DFT results

Crystal, Symmetry, lab value, Method, Remark, ΔHf [eV per atom]
Ge5Sn7, P3m1, -, PBE, -, 0.08
Fe2Co2PdNi3, Pmm2, -, LDA, doubtful: it includes the strain energy of another functional's geometry, -0.01
V5P4Br4, Cm, -, PBE, -, -0.49
K2Sn2CS, P3m1, -, PET-MAD-S 1.6 (machine-learned potential), -, 0.03
Sn2CSiO8, Cmmm, -, revTPSS, doubtful: it includes the strain energy of another functional's geometry, -1.40
HfCo2, Fd-3m, formation enthalpy -118 kJ/mol (by direct synthesis calorimetry), r2SCAN, doubtful: it includes the strain energy of another functional's geometry, -0.28
FeTaSe4, P-6m2, -, rev-vdW-DF2, -, -0.52
K2IBr, P4/mmm, -, RPBE, doubtful: it includes the strain energy of another functional's geometry, -1.54